Simulation summary

We ran revPBE on NiRhAl$_2$ (#123) and found that its calculated band gap is 0.00 eV.
We ran r²SCAN on wurtzite ZnS (P63mc) (-1% uniaxial strain along [0001]) and found that its calculated band gap is 2.95 eV. Experimentally, unstrained ZnS (2H, P63mc) has a band gap of 3.91 eV (2 K, gap at Gamma).
We ran WC on Zr$_2$Ga (#140) and found that its calculated band gap is 0.00 eV. In the lab, it shows a band gap of 0 eV (C16, a metal, no gap).
When RuAg (#166) is calculated with r²SCAN (remark: without LO-TO splitting), the top optical phonon is 217 cm-1.
When CuAu-I Ga$_{0.5}$Al$_{0.5}$As (+1.6% strain applied along the [001] axis) is calculated with GGA-PBE (remark: doubtful), the mean electron mass is 0.07 m_e.
We ran GGA-PBE on L12 TiPd3 (Pm-3m) (remark: doubtful) and found that its density of states within about 0.2 eV of the Fermi level is 0.360 states/eV per atom.
We ran GGA-PBE on alpha-LiFeO2-type lithium indate (+1% (001) biaxial strain) and found that its hole mass (harmonic mean over directions) is 1.198 m_e.
When CMoN₂Ti₂ (I4mm, no. 107) is calculated with PET-OMat-S (machine-learned potential), the lowest optical phonon at the zone centre (negative if imaginary) is 124.0 cm⁻¹.
When HfTaSi (#46) is calculated with MACE-MPA-0 (machine-learned potential), the bulk modulus is 189 GPa.
We ran GGA-PBEsol on B1 lead monoselenide and found that its Poisson's ratio (Hill average) is 0.264, its longitudinal speed of sound in a polycrystal is 3.350 km/s, its transverse speed of sound in a polycrystal is 1.897 km/s and its elastic Debye temperature is 205.8 K. Experiment gives PbSe (Fm-3m) a Poisson's ratio of 0.27 (polycrystal, PECS sintered), a longitudinal speed of sound of 3220 m/s, or 3.22 km/s (NaCl type), a transverse speed of sound of 1750 m/s (300 K, ultrasonic pulse-echo) and a Debye temperature of 138 K (200 K, calorimetric).
When fcc copper (-2.4% (001) biaxial strain) is calculated with WC, the density of states within about 0.2 eV of the Fermi level is 0.295 states/eV per atom, the mean Fermi velocity is 10.94 10⁵ m/s, the Drude plasma energy (mean over directions) is 9.156 eV, the Drude plasma energy (in the basal plane) is 9.137 eV, the Drude plasma energy (along c) is 9.196 eV and the resistivity times mean free path, ρλ (mean over directions) is 6.438 10⁻¹⁶ Ω m². When unstrained Cu (Fm-3m) is measured, the plasma energy is 8.8 eV (by fitting optical data), the plasma energy is 9.04 eV (unscreened Drude value) and the plasma energy is 9.3 eV (optical constants).
When fluorite-type LaH2 (Fm-3m) (-1.5% biaxial strain in the (001) plane) is calculated with r²SCAN, the calculated band gap is 0.00 eV. Experiment gives unstrained LaH2 (Fm-3m) a band gap of 0 eV (a metal, no gap).
We ran DFT-LDA on rock-salt scandium monoarsenide (at 15 GPa) and found that its density of states within about 0.2 eV of the Fermi level is 0.138 states/eV per atom, its shear modulus (Hill average) is 75.38 GPa, its Young's modulus (Hill average) is 194.8 GPa, its elastic constant C11 is 374.2 GPa, its elastic constant C12 is 46.71 GPa and its elastic constant C44 is 42.16 GPa.
We ran GGA-PBEsol on NaGe$_2$ (#164) and found that its bulk modulus is 34 GPa.
We ran GGA-PBEsol on α-elemental tin (#227) (at 2 GPa) and found that its density of states within about 0.2 eV of the Fermi level is 0.052 states/eV per atom, its shear modulus (Hill average) is 21.84 GPa, its Young's modulus (Hill average) is 57.39 GPa, its elastic constant C11 is 71.76 GPa, its elastic constant C12 is 41.19 GPa and its elastic constant C44 is 27.74 GPa. In the lab, Sn (Fd-3m) at ambient pressure shows a C11 of 69 GPa (inelastic neutron scattering) and a C12 of 29.3 GPa (semiconducting form). In the lab, Sn (I41/amd) at ambient pressure shows a shear modulus of 17.2 GPa. In the lab, Sn (gray tin (α), Fd-3m) at ambient pressure shows a C44 of 36 GPa (single crystal). In the lab, Sn (β, I41/amd) at ambient pressure shows a Young's modulus of 50 GPa (298 K).
When ordered Mg$_{0.5}$Zn$_{0.5}$Se (#166) (-1.2% strain applied along the [0001] axis) is calculated with GGA-PBEsol, the mean transverse strain is 0.276 %.
When alpha-GeTe (R3m) (at 1.5 GPa) is calculated with PET-OMAD-S (machine-learned potential), the elastic constant C44 is 46.97 GPa, the Poisson's ratio (Hill average) is 0.241, the longitudinal speed of sound in a polycrystal is 3.589 km/s, the transverse speed of sound in a polycrystal is 2.096 km/s and the elastic Debye temperature is 236.1 K. Measurements on GeTe (R3m) at ambient pressure find a Poisson's ratio of 0.27 (resonant ultrasound spectroscopy at room temperature), a longitudinal speed of sound of 3.3 km/s (polycrystal, resonant ultrasound spectroscopy), a transverse speed of sound of 1.74 km/s (polycrystal, 300 K, resonant ultrasound) and a Debye temperature of 166 K (calorimetric, from liquid-helium-range heat capacity).
We ran PET-OMAD-S (machine-learned potential) on Hf$_2$TiN$_3$ (#164) and found that its volume is 10.7 Å³/atom.
When L11 NiCu is calculated with PET-OMAD-S (machine-learned potential), the volume is 10.8 Å³/atom.
We ran GFN1-xTB (tight binding) on zinc-blende indium monophosphide (+0.75% (111) biaxial strain) and found that its volume is 26.9 Å³/atom. When unstrained InP (F-43m) is measured, the volume is 25.27 Å³/atom (diffraction).
We ran DFT-LDA on MgPbSnSe3 (P3m1) (remark: doubtful: it includes the strain energy of another functional's geometry) and found that its energy of formation is -0.70 eV/atom.
When barium monoselenide (BaSe) (#225) (constrained to the PbSe lattice) is calculated with GGA-PBEsol, the mean distance to the nearest neighbour is 3.051 Å and the mean distance from the Ba site to its 6 nearest neighbours is 3.051 Å.
When tetragonal LaC2 (I4/mmm) is calculated with r2SCAN+SOC, the density of states within about 0.2 eV of the Fermi level is 0.327 states/eV per atom and the mean Fermi velocity is 7.479 10⁵ m/s.
When delafossite CuGaO2 (R-3m) is calculated with GGA-PBEsol, the lattice constant a is 2.974 Å, the lattice constant c is 17.14 Å, the density is 6.271 g/cm³ and the mean distance to the nearest neighbour is 1.882 Å. Experiment gives it a = 2.98 Å (delafossite) and a density of 6.034 g/cm³ (X-ray).
We ran SCAN on rock-salt sodium bromide (-1.5% (110) biaxial strain) and found that its volume is 25.5 Å³/atom. In experiments on unstrained NaBr (Fm-3m), the volume is 26.65 Å³/atom (305 K, diffraction).
We ran GGA-PBEsol on CaAl$_2$Si$_2$ (#164) and found that its resistivity from phonons at 300 K (in the basal plane) is 31.88 μΩ cm, its resistivity from phonons at 300 K (along c) is 61.58 μΩ cm, its electron-phonon coupling constant λ is 0.199 and its electrons' mean free path at 300 K is 15.00 nm.
We ran GGA-PBEsol on alpha-LiMgP (remark: without LO-TO splitting) and found that its top optical phonon is 348 cm-1.
We ran GGA-PBEsol on InGaN2 (R-3m) and found that its shear modulus (Hill average) is 91.38 GPa, its Young's modulus (Hill average) is 237.8 GPa, its elastic constant C11 is 328.6 GPa, its elastic constant C12 is 168.9 GPa and its elastic constant C13 is 96.74 GPa.
When ordered Sc$_{0.5}$In$_{0.5}$N (#115) (+1.2% strain applied along the [001] axis) is calculated with GGA-PBE, the volume is 15.4 Å³/atom.
We ran GGA-PBEsol on rock-salt stannous telluride (#225) (at 1.5 GPa) and found that its shear modulus (Hill average) is 32.18 GPa, its Young's modulus (Hill average) is 80.64 GPa, its elastic constant C11 is 155.2 GPa, its elastic constant C12 is 3.95 GPa, its elastic constant C44 is 16.61 GPa and its Poisson's ratio (Hill average) is 0.253. Measurements on SnTe (Fm-3m) at ambient pressure find a shear modulus of 20.8 GPa (isotropic average of measured elastic constants), a Young's modulus of 51.2 GPa (ultrasonic pulse echo), a C11 of 112.5 GPa (298 K), a C12 of 7.5 GPa (298 K), a C44 of 9.69 GPa (298 K) and a Poisson's ratio of 0.3 (ultrasonic pulse echo).
When LuAg$_2$ (#139) is calculated with GGA-PBEsol, the volume is 19.5 Å³/atom.
We ran GGA-PBEsol on ordered KI$_{0.75}$Br$_{0.25}$ (#221) and found that its volume is 41.4 Å³/atom.